Task: estimate the PET-OMat-S (machine-learned potential) result for ordered Ge0.25Si0.75O2 [#143] (-1.5% strain applied along the [1-100] axis).
Answer: volume 15.7 Å³ per atom

Q: What does r²SCAN give for 4H-germanium carbide (relaxed from P63mc)?
A: The volume is 11.9 Å³ per atom.

Q: What does GGA-PBEsol give for MgScGaO4 [#160] (-0.5% strain applied along the [0001] axis)?
A: The mean transverse strain is 0.150 %.

Task: estimate the GGA-PBE result for YScInN3 [#156].
Answer: bulk modulus 170 GPa

Q: What does GGA-PBEsol give for yttrium tantalate [#119] (at the lattice parameters of ScTaO4) (remark: doubtful)?
A: The electron effective mass is 0.43 electron masses.

Task: estimate the PBEsol+D3 result for GaAl2N3 [#156] (P3m1 ordering, 33% unlike pairs) (remark: doubtful: it includes the strain energy of another functional's geometry).
Answer: formation energy -1.18 eV per atom

Task: estimate the GGA-PBE result for ordered Mg0.5Zn0.5O [#65] ((001) plane strained biaxially by +0.8%).
Answer: longest distance from O to its first shell of neighbours 2.036 Å and strain normal to the (001) plane -0.718 %

Q: What does PET-OMat-S (machine-learned potential) give for nickel [#139] (remark: doubtful: the cell is unstable against strain in DFT)?
A: The elastic constant C11 is 168.5 GPa, the elastic constant C12 is 243.7 GPa, the elastic constant C13 is 171.3 GPa, the elastic constant C33 is 299.8 GPa and the elastic constant C44 is 137.0 GPa.

Q: What does optB88-vdW give for tetratin triphosphide [#166] (remark: doubtful)?
A: The density of states within about 0.2 eV of the Fermi level is 0.316 states/eV per atom.

Task: estimate the GGA-PBE result for InGa3Al2P6 [#156] (at the lattice parameters of InGa3Al2As6).
Answer: electron effective mass 0.06 electron masses

Q: What does AM05 give for zinc telluride [#180]?
A: The hole mass (harmonic mean over directions) is 0.113 m_e.
In the lab, ZnTe (zincblende, F-43m) shows a hole mass of 0.68 m_e (300 K).

Task: estimate the r²SCAN result for Sr3ZrTiRuO9 [#156] (-1.6% strain applied along the [0001] axis).
Answer: density of states within about 0.4 eV of the Fermi level 0.158 states/eV per atom, spin polarisation near the Fermi level -99.11 % and largest spin moment on one atom 1.111 μB

Q: What does GGA-PBEsol give for Mg5ZnO6 [#12] (-1.2% strain applied along the [100] axis)?
A: The hole mass (harmonic mean over directions) is 1.701 m_e, the energy relative to the unstrained cell is 1.148 meV/atom and the uniaxial stress, positive in tension is -3.119 GPa.

Task: estimate the SevenNet-l3i5+D3(BJ) (machine-learned potential) result for ordered Na0.75Li0.25Cl0.75I0.25 [#160] ((0001) plane strained biaxially by +1%).
Answer: volume 23.1 Å³ per atom

Q: What does GFN1-xTB (tight binding) give for Ga2AlP3 [#156] ((11-20) plane strained biaxially by +0.5%)?
A: The energy relative to the unstrained cell is 0.481 meV/atom and the mean in-plane stress, positive in tension is 0.700 GPa.

Task: estimate the GGA-PBE result for cubic PbTiO3 [Pm-3m].
Answer: volume 12.5 Å³ per atom
Experimentally, PbTiO3 (P4mm) has a volume of 12.63 Å³/atom (diffraction).

Task: estimate the PBE+U result for Cs6MnFeO5 [#8].
Answer: largest spin moment on one atom 4.430 μB

Q: What does SevenNet-0 (machine-learned potential) give for SnMoS4 [#74]?
A: The formation energy is -0.51 eV per atom.

Task: estimate the GGA-PBEsol result for Hf2Zr3TiN6 [#156] ((0001) plane strained biaxially by -2.4%).
Answer: calculated band gap 0.00 eV

Q: What does BLYP give for Sr2Ti2Sb2OF2 [I4/mmm]?
A: The formation energy is -2.32 eV per atom.

Task: estimate the LDA result for zirconium silicon sulfide [#129] ((001) plane strained biaxially by -1%).
Answer: volume 16.0 Å³ per atom
In the lab, unstrained ZrSiS (P4/nmm) shows a volume of 16.95 Å³/atom (diffraction).

Task: estimate the GGA-PBEsol result for HfVTiN3 [#156].
Answer: volume 9.7 Å³ per atom

Task: estimate the GGA-PBEsol result for Ni2InSb [Fm-3m] (remark: without LO-TO splitting).
Answer: highest zone-center phonon 153 cm⁻¹

Task: estimate the PET-MAD-S 1.6 (machine-learned potential) result for β-lithium aluminide (pressurized to 4 GPa).
Answer: volume 14.7 Å³ per atom